Q: What does r2SCAN give for orthorhombic W$_{3}$CrNi$_{4}$B$_{4}$ in Pmn2$_{1}$?
A: The formation energy is -0.34 eV per atom.

Task: estimate the r2SCAN result for triclinic Na$_{4}$TeO$_{5}$ in P-1.
Answer: formation energy -1.70 eV per atom

When HfRu (Pm-3m) is measured, the formation enthalpy is -183.6 kJ/mol (calorimetry).
Task: estimate the r2SCAN result for B2 HfRu in Pm-3m.
Answer: formation energy -0.86 eV per atom

Task: estimate the r²SCAN+rVV10 result for hexagonal Cs$_{2}$Pt in P6$_{3}$/mmc.
Answer: formation energy -0.10 eV per atom

Q: What does HSE06 give for trigonal RaAg$_{2}$SiS$_{4}$ in P3$_{1}$21?
A: The formation energy is -1.02 eV per atom.

Q: What does r2SCAN give for cubic Hf$_{3}$ZrN$_{4}$ in Pm-3m?
A: The formation energy is -1.89 eV per atom.

Q: What does HSE06 give for AgZnF3 in Pnma?
A: The formation energy is -1.94 eV per atom.

Task: estimate the PBE0 result for double perovskite Ba$_{2}$ScTaO$_{6}$ in Fm-3m.
Answer: formation energy -3.35 eV per atom